Calculated properties

CoScF6 in P2_1/c by r2SCAN+U -> ferromagnetic stabilization energy relative to the lowest competing magnetic order -114 meV per magnetic atom
dicobalt carbide in Pnnm by DFT-PBE -> volume per atom 9.1 Å³ per atom [experiment: volume 9.38 Å³/atom (diffraction)]
TlBa2RuO6 in C2/m by DFT-r2SCAN -> site magnetic moment (max.) 1.58 μB, saturation magnetization 0.00 T, ferromagnetic stabilization energy relative to the lowest competing magnetic order -12 meV per magnetic atom
NaCuMn2O6 in Cm by r2SCAN+rVV10 -> G-modulus 40 GPa, Young modulus 103 GPa
Mn5O8 in C2/m by r2SCAN+U -> D_calc 4.23 g/cm³, decomposition energy (negative if stable) 88 meV per atom [experiment: density 4.85 g/cm³ (monoclinic, 293 K)]
Cu9O2(PO4)4(OH)2 in P-1 by DFT-r2SCAN -> magnetic moment 0.00 Bohr magnetons per atom
Li3Mn2P2F in Imm2 by DFT-r2SCAN -> calculated smallest direct gap 1.05 eV
NiIr5Si2 in I422 by DFT-r2SCAN -> volume per atom 13.4 Å³ per atom
Te2SO7 in Pmn2_1 by r2SCAN+rVV10 -> calculated monolayer Eg,dir − Eg 0.20 eV, isolated-layer ionization energy IE (work function if metallic) 8.56 eV, vacuum potential step across an isolated monolayer 0.00 eV, calculated band gap shift of the free-standing single layer relative to the bulk -0.04 eV, net magnetic moment per unit area of a freestanding monolayer 0 μB per nm²
Mg2CdMoO6 in R3 by DFT-r2SCAN -> D_calc 5.18 g/cm³, decomposition energy (negative if stable) 52 meV per atom, cohesion energy 5.01 eV atom⁻¹
RbRhSn3 in P6_3/mmc by r2SCAN+rVV10 -> G-modulus 38 GPa, Young modulus 92 GPa
Fe3Cr5S12 in P3 by DFT-r2SCAN -> magnetic moment 0.20 Bohr magnetons per atom
Li4CO4 in Cmcm by DFT-r2SCAN -> magnetic moment 0.00 Bohr magnetons per atom
Ga2Cr3O8 in P1 by r2SCAN+U -> formation enthalpy -2.18 eV atom⁻¹
K3La2Ir2O12 in P-4 by DFT-r2SCAN -> D_calc 5.29 g/cm³, decomposition energy (negative if stable) 97 meV per atom, cohesion energy 4.80 eV atom⁻¹, D(EF) 0.37 per eV per atom
Mn3FeB4 in Pm by DFT-r2SCAN -> volume per atom 8.3 Å³ per atom
NH4TiOF3 in Pma2 by r2SCAN+rVV10 -> magnetic moment 0.00 Bohr magnetons per atom
K2MoO4 in C2/m by DFT-HSE06 -> calculated band gap 5.87 eV
CuMn2AlSe4 in P-4m2 by DFT-PBE -> volume per atom 25.9 Å³ per atom
Ni3GeH in Pm-3m by DFT-r2SCAN -> volume per atom 9.3 Å³ per atom
MnFe3Co4 in Im-3m by DFT-PBE -> volume per atom 11.6 Å³ per atom
Li4CaEuPb2 in P4/mmm by r2SCAN+rVV10 -> B0 34 GPa
lanthanum trihydride in Fm-3m by r2SCAN+rVV10 -> D_calc 5.50 g/cm³, decomposition energy (negative if stable) -32 meV per atom, cohesion energy 3.51 eV atom⁻¹ [experiment: density 5.26 g/cm³]
BiMn3F12 in R-3 by DFT-PBE -> D_calc 3.78 g/cm³, cohesion energy 4.17 eV atom⁻¹